| formula | symmetry | case | measured | method | remark | result |
|---|---|---|---|---|---|---|
| monoclinic silver zinc gallium oxide AgZn₂GaO₄ | P2/m, no. 10 | pressurized to 6 GPa | - | HSE06@PBE | - | calculated minimum direct band gap 2.664 eV |
| rhombohedral scandium bismuth gallium oxide ScBi₂GaO₆ | R3, no. 146 | - | - | B3LYP | - | calculated minimum direct band gap 4.802 eV |
| CoAgAl2 | P4/mmm | spins ferromagnetic | - | r2SCAN meta-GGA | - | net magnetic moment μ 0.16 Bohr magnetons per atom |
| As4Se4BrClI2 | - | sheet, +2.25% uniaxial strain along a shortest lattice vector, other dimensions held | - | DFT (PBEsol) | doubtful: the k-points may have missed a band edge, or a crossing of bands | EA 4.24 eV |
| rhombohedral ordered Zr₀.₂Ti₀.₈N | R3̄m, no. 166 | - | - | r2SCAN meta-GGA | - | density of states N(E) averaged over approximately E_F ± 0.2 eV 0.385 states/eV per atom |
| YSbTeSe | R3m | - | - | DFT (PBEsol) | - | density of states N(E) averaged over approximately E_F ± 0.2 eV 0.489 states/eV per atom; average band velocity magnitude at E_F 4.387 10⁵ m/s |
| TiNb | R-3m | - | - | DFT (PBE) | - | cell length a 2.945 Å; cell length c 14.36 Å; density 6.499 g/cc; ⟨d_NN⟩ 2.936 Å; distance from titanium to the closest atom in its first coordination shell 2.936 Å; longest center-to-vertex distance in the Ti coordination polyhedron 2.945 Å |
| trigonal potassium thallium chloride KTlCl₂ | P3̄m1, no. 164 | - | - | DFT (PBEsol) | - | mean atomic volume 30.9 Å³ per atom |
| TaCl4 | P4/mcc | - | TaCl4 (C2/m): volume = 24.57 Å³/atom (diffraction) | r2SCAN meta-GGA | - | mean atomic volume 29.5 Å³ per atom |
| hexagonal lanthanum antimonide La₅Sb₃ | P6₃/mcm, no. 193 | - | - | DFT (PBEsol) | - | calculated bandgap 0.00 eV |
| hexagonal titanium tantalum aluminum carbide TiTa₈AlC₆ | P6̄m2, no. 187 | -2% uniaxial deformation along [112̄0] | - | DFT (PBE) | - | calculated bandgap 0.00 eV |
| rhombohedral NbSiC₂ | R3m, no. 160 | - | - | DFT (PBEsol) | - | density of states N(E) averaged over approximately E_F ± 0.2 eV 0.455 states/eV per atom; average band velocity magnitude at E_F 3.433 10⁵ m/s |
| monoclinic ZnP₂O₆ | Cc, no. 9 | +1% uniaxial deformation along [100] | - | HSE06@PBE | - | calculated minimum direct band gap 6.857 eV |
| orthorhombic lithium nickel carbide Li₂Ni₃C₂ | Pbam, no. 55 | - | - | DFT (PBE) | - | max. atomic spin moment m_s 0.000 Bohr magnetons |
| Zn3SSeTe | P3m1 | - | - | Stillinger-Weber (force field) | - | mean atomic volume 23.9 Å³ per atom |
| trigonal WVS₂Se₂ | P3m1, no. 156 | +1% (0001) biaxial strain | - | SCAN | - | density of states N(E) averaged over approximately E_F ± 0.2 eV 0.125 states/eV per atom; spin polarization around the Fermi energy -57.39 %; max. atomic spin moment m_s 1.013 Bohr magnetons |
| tetragonal molybdenum niobium nitride MoNbN₂ | P4/mmm, no. 123 | - | - | RPBE | - | density of states N(E) averaged over approximately E_F ± 0.2 eV 0.638 states/eV per atom |
| delta-WN | P6̄m2, no. 187 | +3% (0001) biaxial strain | - | r2SCAN meta-GGA | doubtful: the k-mesh, or the interpolation on it, may be too coarse | density of states N(E) averaged over approximately E_F ± 0.2 eV 0.504 states/eV per atom |
| InGaO3 | R3c | +4.5% uniaxial strain along [0001], other dimensions held | - | PBE+D3 | - | conduction-band effective mass 0.17 m0 |
| tetragonal silver chromium fluoride AgCrF₃ | I4/mcm, no. 140 | FM | - | DFT (PBEsol) | - | cell length a 5.600 Å; cell length c 8.127 Å; density 5.651 g/cc; ⟨d_NN⟩ 2.133 Å |
| cubic bismuth silicide BiSi₃ | Im3̄m, no. 229 | -1% (001) biaxial strain | - | SevenNet-0 (machine-learned potential) | - | mean atomic volume 20.4 Å³ per atom |
| Mg2Cd2SeTe3 | Cm | -0.8% uniaxial strain along [001] | - | r2SCAN meta-GGA | - | longest center-to-vertex distance in the Se coordination polyhedron 2.698 Å; mean transverse strain ε_trans 0.265 % |
| cubic Na₃Bi | - | - | Na3Bi (6-layer polytype, P63/mmc): band gap = 0.07 eV (film, 4 layers, 4.5 K, scanning tunnelling spectroscopy) | r2SCAN meta-GGA | - | calculated minimum direct band gap 0.265 eV |
| trigonal gallium aluminum arsenide Ga₂AlAs₃ | P3m1, no. 156 | -2.25% (0001) biaxial strain | - | DFT (PBEsol) | - | harmonic average of the effective mass of holes over crystal directions 0.136 m0; E_strain 12.49 meV atom⁻¹; ⟨σ_∥⟩ (tension positive) -3.933 GPa |
| Al2B2N3As | Pmm2 | at 6 GPa | - | rVV10 | - | longest center-to-vertex distance in the As coordination polyhedron 2.004 Å; change in cell volume -13.69 % |
| tetragonal hafnium niobium oxide HfNbO₄ | I4₁/amd, no. 141 | +1.5% (100) biaxial strain | - | revPBE | doubtful: the average over energy may be far from the value at the Fermi level itself, and can even change the other way | density of states N(E) averaged over approximately E_F ± 0.4 eV 0.623 states/eV per atom |
| In2GeSiO7 | Cm | - | - | DFT (PBEsol) | - | distance from indium to the closest atom in its first coordination shell 2.094 Å; longest center-to-vertex distance in the In coordination polyhedron 2.248 Å |
| monoclinic Pb₆S₅Se | C2/m, no. 12 | pressurized to 4 GPa | - | DFT (PBEsol) | - | longest center-to-vertex distance in the Se coordination polyhedron 2.965 Å; change in cell volume -5.774 % |
| orthorhombic Cr₂OSeBr₂ | Pmm2, no. 25 | at the lattice parameters of Cr₂OSBr₂ | - | rev-vdW-DF2 | - | net magnetic moment μ 1.00 Bohr magnetons per atom |
| rhombohedral barium nitride Ba₂N | R3̄m, no. 166 | - | volume = 35.03 Å³/atom (293 K, diffraction) | DFT-LDA | - | mean atomic volume 30.8 Å³ per atom |
| monoclinic ordered Ge₀.₅Si₂.₅N₄ | Pm, no. 6 | +1.6% (010) biaxial strain | - | DFT-LDA | - | conduction-band effective mass 0.77 m0 |
| trigonal intermetallic NiAlCo | P3m1, no. 156 | - | - | DFT (PBEsol) | - | mean atomic volume 11.4 Å³ per atom |